At the r²SCAN level, Lu3ScGe4 [Cm] (-2% biaxial strain in the (010) plane) shows an a of 8.074 Å, a unit-cell parameter b of 7.783 Å, a lattice constant c of 5.462 Å, a density ρ of 8.959 g/cc, an average nearest-neighbor distance of 2.712 Å and a min. Ge–1NN distance of 2.635 Å.
At the HSE level, Cu2CdGeS2Te2 [Fmm2] shows an a of 8.222 Å, a unit-cell parameter b of 8.365 Å, a lattice constant c of 11.29 Å, a density ρ of 5.402 g/cc, an average nearest-neighbor distance of 2.415 Å and a min. Cd–1NN distance of 2.639 Å.
At the r²SCAN level, Sn3Ge3Si2 [R3m] shows an a of 4.197 Å, a lattice constant c of 41.70 Å, a density ρ of 4.936 g/cc and an average nearest-neighbor distance of 2.553 Å.
At the HSE06+D3 level, trigonal La₂GeBr₂ [P3̄m1, no. 164] shows an a of 4.409 Å, a lattice constant c of 10.09 Å, a density ρ of 4.987 g/cc, an average nearest-neighbor distance of 3.071 Å, a min. Br–1NN distance of 3.091 Å and a longest Br bond length in the first coordination shell of 3.091 Å.
According to r²SCAN, tetragonal La₂BiAs [P4/mmm, no. 123] (at 2 GPa) has an a of 4.505 Å, a lattice constant c of 6.376 Å, a density ρ of 7.209 g/cc, an average nearest-neighbor distance of 3.185 Å, a min. As–1NN distance of 3.185 Å and a longest As bond length in the first coordination shell of 3.188 Å.
According to r²SCAN, monoclinic Nb₄Co₅Ni₃ [Pm, no. 6] has an a of 4.709 Å, a unit-cell parameter b of 7.737 Å, a lattice constant c of 4.729 Å, a density ρ of 9.339 g/cc, an average nearest-neighbor distance of 2.481 Å and a conventional-cell β of 119.6 degrees.
Experimentally, Li2SiO3 (Cmc21) has a = 9.36, b = 5.395, c = 4.675 Å (diffraction, on the paper's own axes). Experimentally, unstrained Li2SiO3 (Cmc21) has a density of 2.52 g/cm³. According to GGA-PBEsol, orthorhombic dilithium metasilicate [Cmc2₁, no. 36] (+1.2% uniaxial strain along [010]) has an a of 9.366 Å, a unit-cell parameter b of 5.447 Å, a lattice constant c of 4.652 Å, a density ρ of 2.518 g/cc, an average nearest-neighbor distance of 1.728 Å and a min. O–1NN distance of 1.606 Å.
According to r²SCAN+D3(BJ), TeAs2 [P-3m1] has an a of 3.917 Å, a lattice constant c of 16.72 Å, a density ρ of 6.220 g/cc, an average nearest-neighbor distance of 2.712 Å, a min. As–1NN distance of 2.575 Å and a longest As bond length in the first coordination shell of 2.953 Å.
At the r²SCAN level, rhombohedral Ba₂Pd₆GaAs [R3̄m, no. 166] (-1.5% uniaxial strain along [0001]) shows an a of 6.701 Å, a lattice constant c of 16.83 Å, a density ρ of 8.053 g/cc, an average nearest-neighbor distance of 2.617 Å, a min. Ga–1NN distance of 2.495 Å and a longest Ga bond length in the first coordination shell of 2.495 Å.
Experimentally, unstrained Lu2S3 (rhombohedral, R-3c) has a density of 6.26 g/cm³ (298 K). At the r²SCAN level, orthorhombic lutetium sesquisulfide [Pnma, no. 62] (-2% uniaxial strain along [001]) shows an a of 10.49 Å, a unit-cell parameter b of 3.786 Å, a lattice constant c of 10.17 Å, a density ρ of 7.335 g/cc, an average nearest-neighbor distance of 2.714 Å and a min. S–1NN distance of 2.686 Å.
According to r²SCAN, rhombohedral Sc₂SiSe [R3̄m, no. 166] has an a of 3.846 Å, a lattice constant c of 19.34 Å, a density ρ of 3.961 g/cc and an average nearest-neighbor distance of 2.718 Å.
According to r²SCAN, rhombohedral Y₅Ti₃N₈ [R3̄m, no. 166] (+0.8% uniaxial strain along [1-100]) has an a of 6.577 Å, a lattice constant c of 16.10 Å, a density ρ of 5.810 g/cc, an average nearest-neighbor distance of 2.266 Å, a min. Y–1NN distance of 2.321 Å and a longest Y bond length in the first coordination shell of 2.434 Å.
At the r²SCAN level, orthorhombic Hf₃SiO [Cmcm, no. 63] shows an a of 3.430 Å, a unit-cell parameter b of 10.96 Å, a lattice constant c of 8.351 Å, a density ρ of 12.26 g/cc, an average nearest-neighbor distance of 2.345 Å and a min. Si–1NN distance of 2.653 Å.
At the r²SCAN level, Ti2SnN [P63/mmc] (-2% biaxial strain in the (0001) plane) shows an a of 3.094 Å, a lattice constant c of 13.73 Å, a density ρ of 6.665 g/cc, an average nearest-neighbor distance of 2.313 Å, a min. N–1NN distance of 2.111 Å and a longest N bond length in the first coordination shell of 2.111 Å.
According to r²SCAN, tetragonal Sr₂PbSnO [P4/mmm, no. 123] has an a of 5.083 Å, a lattice constant c of 5.134 Å, a density ρ of 6.474 g/cc and an average nearest-neighbor distance of 2.757 Å.
Experimentally, unstrained GaAs (P63mc) has a = 3.989, c = 6.564 Å (powder). Experimentally, unstrained GaAs (zincblende, F-43m) has a density of 5.316 g/cm³ (300 K). At the HSE level, WZ gallium monoarsenide (-3% biaxial strain in the (11-20) plane) shows an a of 3.932 Å, a lattice constant c of 6.395 Å, a density ρ of 5.477 g/cc, an average nearest-neighbor distance of 2.410 Å, a min. Ga–1NN distance of 2.410 Å and a longest Ga bond length in the first coordination shell of 2.438 Å.